| formula | space group | case | theory | remark | result | observed |
|---|---|---|---|---|---|---|
| Mg3Zn5O8 | Cm | neutral Mg-on-Zn antisite (site 2 of 4), 32-atom cell | r2SCAN+D3(BJ)-ATM | - | calculated widest band gap in the vicinity of the Fermi level 2.269 eV; calculated E_gap (HOMO-LUMO) 2.269 eV | - |
| monoclinic ordered Ga0.25Al0.75N | Pm | substitutional zinc impurity at the aluminum site (site 3 of 3), 1 in 12 | DFT-PBEsol | doubtful: the moment doesn't fit the electron count, so bands are partly filled on this k-mesh | calculated widest band gap in the vicinity of the Fermi level 3.178 eV; calculated E_gap (HOMO-LUMO) 0.000 eV | Ga0.25Al0.75N (alloy, P63mc): band gap 5.2 eV (film, doped, 295 K, photoluminescence) |
| tetragonal Mo2PbCaO8 | I-4 | - | r2SCAN+rVV10 | - | calculated widest band gap in the vicinity of the Fermi level 2.929 eV; calculated E_gap (HOMO-LUMO) 2.929 eV | - |
| rhombohedral ordered LiTa0.5Nb0.5O3 | R3 | substitutional titanium impurity at the niobium site, 1 in 4 | DFT-PBEsol | - | calculated widest band gap in the vicinity of the Fermi level 3.329 eV; calculated E_gap (HOMO-LUMO) 0.000 eV | - |
| trigonal ordered ZnS0.5Se0.5 | P3m1 | substitutional cadmium impurity at the zinc site (next to 1 S and 3 Se), 1 in 18 | DFT-HSE06 | - | calculated widest band gap in the vicinity of the Fermi level 2.646 eV; calculated E_gap (HOMO-LUMO) 2.646 eV | - |
| rhombohedral Ti2BiNaO6 | R3 | substitutional antimony impurity at the titanium site (3-fold site), 1 in 8 | HSEsol | - | calculated widest band gap in the vicinity of the Fermi level 3.315 eV; calculated E_gap (HOMO-LUMO) 0.263 eV; total magnetic moment per cell 1 Bohr magnetons; largest local spin magnetic moment μ_spin 0.176 Bohr magnetons | undoped Bi0.5Na0.5TiO3 (rhombohedral perovskite, R3c): band gap 3.3 eV |
| rhombohedral LuYSe2F2 | R-3m | substitutional hafnium impurity at the lutetium site, 1 in 4 | PBEsol0 | - | calculated widest band gap in the vicinity of the Fermi level 2.048 eV; calculated E_gap (HOMO-LUMO) 0.000 eV | - |
| orthorhombic ordered Sn0.5Ge0.25Si0.25O2 | Cmmm | substitutional antimony impurity at the tin site, 1 in 4 | PBEsol+D3(BJ) | - | calculated widest band gap in the vicinity of the Fermi level 0.450 eV; calculated E_gap (HOMO-LUMO) 0.000 eV | - |